DFT results

rev-vdW-DF2 gives AlGa3N4 in Cm a theoretical band gap of 2.38 eV. In experiments on Al0.25Ga0.75N (alloy, amorphous), the optical gap is 4.1 eV (film, from transmission cutoff near 300 nm, UV-visible transmission).

LDA gives Fe2CoNi in P4/mmm a density of states within about 0.2 eV of the Fermi level of 1.276 states/eV per atom, a mean Fermi velocity of 2.242 10⁵ m/s, a spin polarisation near the Fermi level of -75.63 % and a largest spin moment on one atom of 2.594 μB.

PBEsol gives Ga$_{2}$AlP$_{3}$ (11$\bar{2}$0) in P3m1 (t$_{film}$ = 3.9 Å) a surface energy of 0.74 J/m2.

PBE gives ordered Cd$_{0.5}$Hg$_{0.5}$S (100) in Pca2$_{1}$ (t$_{film}$ = 10.8 Å) an electron affinity of 4.63 eV.

LDA predicts that NbTi$_{3}$Si$_{4}$ in Pmmm has a lattice constant a of 3.523 Å, a lattice constant b of 4.261 Å and a lattice constant c of 7.536 Å.

GFN1-xTB (tight binding) gives B2PN in P4/mmm a volume of 8.3 Å³/atom.

WC gives the (010) surface of WMoSi4 in Cmmm (15.8 Å film) (remark: doubtful: it includes the strain energy of another functional's geometry) a surface energy of 2.62 J/m2.

r2SCAN+D3(BJ) predicts that the neutral S vacancy (V$_{\mathrm{S}}$) in HfZrS$_{2}$Se$_{2}$ in P$\bar{3}$m1 (24-site supercell) has a mean outward shift of the defect site's first shell of neighbours of 0.082 Å and a largest shift of a host atom of 0.082 Å.

LDA gives MoGeSi (010) in P2$_{1}$/m (t$_{film}$ = 6.8 Å) (remark: doubtful: it includes the strain energy of another functional's geometry) a surface energy of 2.28 J/m2.

PBE gives a neutral Si vacancy (site 1 of 2) in GeSi2N4 in Cc (28-atom cell) a net spin moment of the cell of 4 μB and a largest spin moment on one atom of 0.583 μB.

PBEsol predicts that Au incorporated on the Zn sublattice (Au$_{\mathrm{Zn}}$) (site 4 of 5) in ordered ZnS$_{0.8}$Se$_{0.2}$ in Cm (substituted fraction x = 1/15) has a substitution energy of 2.61 eV.

PBEsol predicts that ordered Sn$_{0.25}$Si$_{0.75}$ (11$\bar{2}$0) in P3m1 (slab thickness 8.1 Å, H-passivated) has an ionization potential of 4.76 eV.

r²SCAN predicts that Li2PbO3 in C2/c has a theoretical band gap of 1.37 eV.

PET-OMat-S (machine-learned potential) gives a neutral N vacancy in rock-salt ScN in Fm-3m (32-atom cell, Sc-rich) a formation energy of -0.48 eV.

r²SCAN predicts that Pd$_{4}$Se (001) in P$\bar{4}$2$_{1}$c (t$_{film}$ = 5.6 Å) has a density of states within about 0.2 eV of the Fermi level of 0.774 states/eV per atom.

MACE-MPA-0 (machine-learned potential) predicts that HfSiO$_{4}$ in P2$_{1}$/c has a volume of 10.1 Å³/atom. When HfSiO4 (I41/amd) is measured, the volume is 10.73 Å³/atom (diffraction).

RPBE+D3 predicts that a nanosheet of epsilon-InSe in P$\bar{6}$m2 (3L) has an ionization potential of 5.41 eV.

AM05 predicts that Br substituting for Te (next to 3 Ag and 1 As) in AgCuAs2Te2 in Pmn21 (1 in 8) (remark: doubtful: it includes the strain energy of another functional's geometry) has a substitution energy of -0.37 eV.

LDA predicts that the (11-20) surface of SrAgAs in P63/mmc (4.4 Å film) has a theoretical smallest direct gap of 0.585 eV.

PBE gives a nanosheet of HfZrN$_{2}$Cl$_{2}$ in R3m (2L) (remark: doubtful) an ionization potential of 6.64 eV.

PBEsol predicts that MgNiO$_{2}$ in R$\bar{3}$m has a volume of 9.1 Å³/atom.

PBEsol gives a (110)-cut slab of Li$_{2}$AgPb (approx. thickness 9 Å, Na instead of the outermost Pb) a work function of 2.77 eV.

PET-MAD-S 1.6 (machine-learned potential) gives ordered W$_{0.5}$Mo$_{0.5}$ in Cmmm a volume of 15.9 Å³/atom.

PBE predicts that Si substituting for In (site 3 of 3) in In3Ga3PAs5 in R3 (1 in 12) (remark: doubtful: it includes the strain energy of another functional's geometry) has a substitution energy of 0.49 eV.

PBE gives the neutral In vacancy (V$_{\mathrm{In}}$) (site 2 of 2) in ordered Sc$_{0.25}$In$_{0.75}$N in P4/mmm (-3% biaxial (001) strain, 32-atom supercell, elemental reference states) (remark: doubtful: it includes the strain energy of another functional's geometry) a formation energy of 2.94 eV.

LDA gives ordered Al$_{0.5}$Ga$_{0.5}$As in P3m1 a theoretical smallest direct gap of 0.585 eV.

PBE gives the (100) surface of cementite (Fe3C) in Pnma (12.5 Å film) a magnetic moment of 1.49 μB/atom.

PBE0@PBE predicts that In$_{2}$AlGaO$_{6}$ in Cm has a theoretical band gap of 3.69 eV.

PBE predicts that a neutral Ge vacancy in Si4GeC3 in P-43m (32-atom cell) has a mean outward shift of the defect site's first shell of neighbours of -0.112 Å and a largest shift of a host atom of 0.112 Å.

r²SCAN gives In8P3As2Sb3 in Pm a volume of 29.8 Å³/atom.

PBE+U gives Li4MnFe3As4O16 in Pm (remark: not the ground state) a largest spin moment on one atom of 4.694 μB.

WC gives Ga$_{2}$Se$_{3}$ (10$\bar{1}$1) in R$\bar{3}$c (t$_{film}$ = 8.0 Å) a theoretical smallest direct gap of 0.945 eV. Measurements on bulk Ga2Se3 (α, sphalerite, F-43m) find a smallest direct gap of 2.1 eV.